1. tetragonal HfTi4N4 (001) (space group I4/m, tetragonal), 8.4 Å slab: HSE06 hybrid DFT (remark: doubtful: it includes the strain energy of another functional's geometry) surface energy 1.59 J/m2
2. IrGa4Al (space group I4/mcm), Sn substituting for Ga, 1 in 16: DFT (PBEsol) (remark: doubtful) density of states within about 0.4 eV of the Fermi level 0.362 states/eV per atom
3. hexagonal Sc2HfB6 (space group P6/mmm, hexagonal), neutral interstitial boron, 27-atom simulation cell: rMS-RPBEl density of states within about 0.4 eV of the Fermi level 0.178 states/eV per atom
4. monoclinic KFeAgF6 (100) (space group C2, monoclinic), 11.8 Å slab: HSE12 net moment 0.44 μB/atom
5. orthorhombic Zr3AuC (space group Cmcm, orthorhombic), neutral zirconium-site vacancy (15-fold site), relative to the pure elements, supercell of 30 atoms: DFT (PBEsol) defect formation energy 4.43 eV
6. tetragonal Rb2PdH4 (space group P42/mnm, tetragonal): SevenNet-l3i5 (machine-learned potential) shear modulus (Hill average) 5.88 GPa, Young's modulus (Hill average) 15.66 GPa, elastic constant C11 24.28 GPa, elastic constant C12 14.33 GPa, elastic constant C13 9.94 GPa, elastic constant C33 23.65 GPa
7. orthorhombic K2CuP (space group Cmcm, orthorhombic), silver atom occupying a copper lattice site, 1 of 8 replaced: r2SCAN+rVV10 substitution energy 0.02 eV
8. tetragonal SrAg3Ga (space group I4mm, tetragonal): DFT (PBEsol) density of states within about 0.4 eV of the Fermi level 0.455 states/eV per atom
9. trigonal SnSSe (space group P3m1, trigonal), neutral sulfur on the tin site (site 3 of 4), 36-atom simulation cell: HSE06+D3(BJ) calculated widest gap near the Fermi level 1.366 eV, calculated gap between filled and empty levels 1.366 eV; vs measured: SnSSe (alloy, P-3m1): band gap = 1.59 eV (nanostructure, diffuse reflectance)
10. monoclinic ordered In0.5Ga0.5S (010) (space group P21/m, monoclinic), 9.2 Å slab: r2SCAN meta-GGA ionization energy 5.04 eV
11. hexagonal Mn4ZnN3 (space group P63/mmc, hexagonal): rev-vdW-DF2 density of states within about 0.4 eV of the Fermi level 0.616 states/eV per atom, spin polarisation near the Fermi level -26.04 %, largest spin moment on one atom 2.305 μB
12. rhombohedral Ru2RhCoAl4 (11-20) (space group R3m, rhombohedral), 10.4 Å slab: SevenNet-0 (machine-learned potential) surface energy 2.21 J/m2